DFT results

According to DD-r2SCANH with spin-orbit coupling, CdZn3O4 [Pmn21] has a calculated band gap E_g of 2.52 eV. When CdZn3O4 (alloy, P63mc) is measured, the band gap is 2.46 eV (film, near-band-edge luminescence). At the r2SCAN level, the (001) surface of Hf₇RuO₁₆ [P1] (remark: may be polar) shows a surface energy γ of 1.60 J/m². At the r2SCAN+rVV10 level, the (101̄) surface of NaMgAl₁₃Te₂₀ [P1] shows a surface energy γ of 0.28 J/m². At the r2SCAN+rVV10 level, RbSc7Ta2B16O2 [P2/m] shows an atomic volume of 10.3 Å³/atom. According to r2SCAN, Y₃Ni₈Ge₈ [P4/mmm] has an E_form of -0.56 eV/atom. At the r2SCAN+rVV10 level, BaLa₄Y₃Sb₃Te₅ [P4/mmm] shows a magnetic moment of 0.00 μB/atom. According to r2SCAN+rVV10, the neutral Te vacancy in NaAcTe₂ [R3̄m] (Te-rich) has a formation energy of 4.48 eV. According to r2SCAN+rVV10, Mg5Ni2ZnSb2Te4 [R3m] has a magnetic moment of 0.00 μB/atom.